Calculated properties

Calculations on a nanosheet of rhombohedral BiSbSTe2 in R3m, no. 160 (1L nanosheet) with PBE+D3(BJ) yield a calculated electronic band gap of 1.20 eV.

Calculations on Mg2Br3I in P3m1 with PBE0 yield a calculated width of the largest electronic gap close to EF of 4.766 eV and a calculated occupied-unoccupied gap of 4.766 eV.

With vdW-DF-cx, we obtain for γ-TiCu in P4/nmm, no. 129 a DOS near EF (about ±0.4 eV) of 0.588 states/eV per atom.

Calculations on substitutional Cl on the Se site in rhombohedral MgAl2S2Se2 in R-3m, no. 166 (at a (0001) biaxial strain of -2.4% (ordered structure's axes), site fraction 1/8) with DFT (LDA) yield a calculated width of the largest electronic gap close to EF of 0.738 eV and a calculated occupied-unoccupied gap of 0.000 eV.

Calculations on orthorhombic ZnAuGe2(1 0 0) in Pmn21, no. 31 (thickness t = 6.0 Å) with revPBE yield a work function Φ of 4.26 eV.

Calculations on tetragonal CdAlInTe4 in I-4, no. 82 with DFT-r2SCAN yield a lattice parameter a of 6.243 Å and a cell length c of 12.37 Å.

With optB88-vdW, we obtain for a neutral Al-on-Ti antisite in trigonal TiV3Al2C2 in P3m1, no. 156 (32-atom supercell, referenced to the pure elements) (remark: doubtful: it includes the strain energy of another functional's geometry) a formation energy E_f of 1.60 eV.

With DFT-PBEsol, we obtain for substitutional O on the N site (site 1 of 2) in β-trisilicon tetranitride (1 in every 16 substituted) (remark: doubtful) a lattice parameter a of 7.620 Å and a cell length c of 2.941 Å.

With DFT-PBE, we obtain for the (001) surface of NbV2Si6 in C222 (6.4 Å film) a calculated electronic band gap of 0.00 eV.

With PBE+D3(BJ), we obtain for substitutional Ge on the P site in monoclinic antimony orthophosphate in P21/m, no. 11 (1 in every 4 substituted) (remark: doubtful) a ΔE_sub of 4.06 eV.

Calculations on monoclinic Ni2GeSi in P21/m, no. 11 with PET-OMat-S (machine-learned potential) yield a bulk modulus K of 146 GPa.

Calculations on rhombohedral WSiC2 in R3m, no. 160 with DFT-PBE (remark: without LO-TO splitting) yield an ω_max(Γ) of 768 cm⁻¹.

With DFT-PBE, we obtain for substitutional Ga on the Si site in hexagonal Ti3Si3N8 in P-6, no. 174 (1 in every 9 substituted) a lattice parameter a of 8.134 Å, a cell length c of 3.072 Å, an avg. dopant–NN distance (4 neighbors) of 1.939 Å and a ΔV_atom/V_atom of 1.601 %.

With DFT-PBEsol, we obtain for the (100) surface of Mn2Sb in P4/nmm (7.7 Å film) (remark: not the ground state; doubtful: the cells may differ in a second way, such as a distortion that only some of them made, so their differences needn't come from the stated change) an average nearest-neighbor distance of 2.585 Å, a vertical distance between the film's topmost and bottommost nuclei of 6.482 Å and a min. internuclear distance of 2.558 Å.

Calculations on orthorhombic HfMo2Si6(0 0 1) in C222, no. 21 (thickness t = 19.5 Å) with PET-OMAD-S (machine-learned potential) yield a surface energy per unit area of 2.00 J m⁻².

With rev-vdW-DF2, we obtain for a nanosheet of monoclinic MoReSe4 in Cm, no. 8 (2-layer-thick film) a DOS near EF (about ±0.2 eV) of 0.424 states/eV per atom.

With PBEsol+D3(BJ), we obtain for substitutional Se on the As site in trigonal In3AsSb2 in P3m1, no. 156 (1 in every 4 substituted) a DOS near EF (about ±0.4 eV) of 0.119 states/eV per atom.

With DFT-PBE, we obtain for cubic SnSi7 in P-43m, no. 215 a calculated width of the largest electronic gap close to EF of 0.206 eV and a calculated occupied-unoccupied gap of 0.206 eV.

Calculations on rhombohedral IrNi3(11-20) in R-3m, no. 166 (thickness t = 6.5 Å) with PET-OMat-S (machine-learned potential) yield a surface energy per unit area of 2.36 J m⁻².

With DFT-PBEsol, we obtain for a (11-20) film of SrLa (about 8 Å thick, with Ca for the outermost Sr) a calculated electronic band gap of 0.00 eV.

With TPSS, we obtain for rhombohedral Mg6As2PBr3 in R32, no. 155 a formation energy of -0.81 eV per atom.

With DFT-r2SCAN, we obtain for the (11-20) surface of wurtzite InP in P63mc (10.4 Å film) an ionization potential (IP) of 5.53 eV. Experimentally, InP (F-43m) has an ionisation energy of 5.85 eV.

Calculations on rhombohedral Na2ClBr(11-20) in R-3m, no. 166 (thickness t = 10.4 Å) with DFT-PBEsol (remark: doubtful: it includes the strain energy of another functional's geometry) yield a surface energy per unit area of 0.31 J m⁻².

Calculations on substitutional vanadium on the W site in hexagonal WSeTe in P63mc, no. 186 (-1.5% biaxial strain in the (0001) plane, 1/8 doping) with DFT-HSE06 (remark: doubtful) yield a total spin moment ms of the cell of 0.500 Bohr magnetons and a largest local magnetic moment (spin contribution) of 0.647 Bohr magnetons.

Calculations on rhombohedral InGaO3(0001) in R-3, no. 148 (thickness t = 4.7 Å) with DFT-PBEsol yield an E_vac − E_CBM of 4.02 eV.

With HSE06@PBE, we obtain for 3R-molybdenum(IV) telluride in R3m, no. 160 a calculated direct band gap of 1.623 eV. As measured, MoTe2 (P63/mmc) has a smallest direct gap of 1.06 eV (spectroscopic ellipsometry).

Calculations on substitutional Hf on the Ti site in orthorhombic TiW in Cmmm, no. 65 (with 25% hafnium) with DFT (LDA) yield a DOS near EF (about ±0.4 eV) of 1.185 states/eV per atom.

With DFT-r2SCAN, we obtain for hexagonal CaLi2(10-10) (thickness t = 5.3 Å) a surface energy per unit area of 0.53 J m⁻².

Calculations on substitutional Zn on the Al site in orthorhombic Ga3AlAs4 in I222, no. 23 (+0.5% biaxial strain in the (100) plane, 1/4 doping) with AM05 (remark: doubtful: it includes the strain energy of another functional's geometry) yield a ΔE_sub of 0.87 eV.

With PBE+D3(BJ), we obtain for a nanosheet of γ-indium(II) selenide in R3m, no. 160 (3-layer-thick film) an average nearest-neighbor distance of 2.659 Å, a height difference Δz between the highest and lowest atoms of 21.96 Å and an average interlayer spacing of 8.295 Å.

Calculations on cubic aluminium in Fm-3m, no. 225 with DFT-PBE yield a DOS near EF (about ±0.2 eV) of 0.395 states/eV per atom and a ⟨vF⟩ of 15.07 10⁵ m/s.

Calculations on Si substituting for Bi (4-fold site) in CaBi2O4 in Imma (1 in 8) with DFT-PBE (remark: doubtful) yield a total spin moment ms of the cell of 0.056 Bohr magnetons and a largest local magnetic moment (spin contribution) of 0.006 Bohr magnetons.